Simulation summary

When barium copper magnesium oxide (Ba<sub>7</sub>Cu<sub>24</sub>MgO<sub>32</sub>) (Fmm2, No. 42) is calculated with HSE06 hybrid DFT, the volume per atom is 14.8 Å³/atom.
When cesium silver fluoride (Cs<sub>2</sub>AgF<sub>4</sub>) (Cmce, No. 64) is calculated with r2SCAN meta-GGA, the volume per atom is 21.3 Å³/atom. As measured, Cs2AgF4 (I4/mmm) has a volume of 21.27 Å³/atom (diffraction).